At the GGA-PBEsol level, a 2D sheet of lead selenite (-0.75% biaxial strain in its plane) shows a conduction band minimum below the vacuum level of 2.21 eV.
According to GGA-PBEsol, monoclinic IrCoNi2Si4 (space group Pm) (+2.4% biaxial strain in the (001) plane) has an electronic DOS in a window of about ±0.2 eV centered on the Fermi energy of 0.353 states/eV per atom, a strain energy of 13.24 meV atom⁻¹ and a mean biaxial stress (tension positive) of 7.080 GPa.
At the PET-OMat-S (machine-learned potential) level, Ga4InN5 (space group R-3m) (-1% biaxial strain in the (0001) plane) shows a mean atomic volume of 10.3 Å^3/atom.
At the LDA level, cubic calcium hexaboride (space group Pm-3m) shows a mean atomic volume of 9.8 Å^3/atom. When it is measured, the volume is 10.21 Å³/atom (diffraction).
According to r²SCAN, triclinic ordered KLi4Ta0.5Nb0.5O5 (space group P1) (+0.8% biaxial strain in the (010) plane) has a harmonic mean of the directional hole effective masses of 2.241 m_e.
At the GGA-PBEsol level, monoclinic ordered Sc0.25In0.75N (space group Cm) shows a calculated lowest direct bandgap of 0.723 eV.
At the GGA-PBEsol level, cubic lead titanate shows a mean atomic volume of 12.0 Å^3/atom. Experimentally, PbTiO3 (P4mm) has a volume of 12.66 Å³/atom (90 K, diffraction).
According to GGA-PBE, Co5AgCu2 (space group Pm) has a shortest Ag–neighbor distance in the first coordination shell of 2.561 Å and a maximum first-shell Ag–neighbour separation r_max of 2.625 Å.
At the r²SCAN level, monoclinic Nb2VN3 (space group C2/m) (+1% biaxial strain in the (001) plane) shows a calculated energy gap of 0.00 eV.
At the r²SCAN level, trigonal GaB2N2P (space group P3m1) shows a conduction-band effective mass of 0.31 m_e.
At the HSE06@PBE level, orthorhombic SnSi2O6 (space group C222) (+4.5% biaxial strain in the (001) plane) shows a calculated energy gap of 5.04 eV.
According to r²SCAN, SrTiO3 (space group Amm2) (+1.5% uniaxial strain along [001]) has a mean atomic volume of 12.1 Å^3/atom. Experiment gives unstrained SrTiO3 (Pm-3m) a volume of 11.85 Å³/atom (diffraction).
At the GGA-PBE level, trigonal ordered CdS0.5Se0.5 (space group P3m1) (at 10 GPa) shows an electronic DOS in a window of about ±0.4 eV centered on the Fermi energy of 0.126 states/eV per atom.
At the GGA-PBE level, cubic Ti6Co16Ge7 (space group Fm-3m) shows a net magnetic moment μ of 0.00 Bohr magnetons per atom.
According to PET-OMAD-S (machine-learned potential), orthorhombic MgCd2SSe2 (space group Imm2) (-2.4% biaxial strain in the (001) plane) has a strain energy of 3.993 meV atom⁻¹ and a mean biaxial stress (tension positive) of -1.060 GPa.
At the PW91 level, tetragonal TiTaNbCo9 (space group P4mm) (+2% biaxial strain in the (001) plane) shows an electronic DOS in a window of about ±0.4 eV centered on the Fermi energy of 1.254 states/eV per atom, a strain energy of 9.534 meV atom⁻¹ and a mean biaxial stress (tension positive) of 6.092 GPa.
At the r²SCAN level, orthorhombic TlCrVO5 (space group Pmn21) shows a maximum site-projected spin moment of 1.940 Bohr magnetons.
According to PET-OMat-S (machine-learned potential), ZB indium phosphide (-2.25% uniaxial strain along [110]) has a softest optical mode frequency at q = 0 (negative if unstable) of 285.6 cm⁻¹.
According to r²SCAN, orthorhombic KMnSO4 (space group Pnma) has a maximum site-projected spin moment of 4.660 Bohr magnetons.
At the GGA-PBEsol level, Ni2In-type rubidium sulfide (remark: without LO-TO splitting) shows a highest Γ-point phonon frequency of 172 cm⁻¹.
According to GGA-PBE, tetragonal Pt5TlPb (space group P4/mmm) has an electronic DOS in a window of about ±0.2 eV centered on the Fermi energy of 0.453 states/eV per atom.
According to r2SCAN+D3(BJ), Mg2SbSe2 (space group P63/mmc) (remark: doubtful) has an electronic DOS in a window of about ±0.2 eV centered on the Fermi energy of 0.699 states/eV per atom.
According to GGA-PBEsol, cristobalite-type BAsO4 (space group I-4) (remark: without LO-TO splitting) has a highest Γ-point phonon frequency of 941 cm⁻¹.
At the MACE-MPA-0 (machine-learned potential) level, tetragonal AgAlTi2O6 (space group P4/mmm) shows a mean atomic volume of 11.3 Å^3/atom.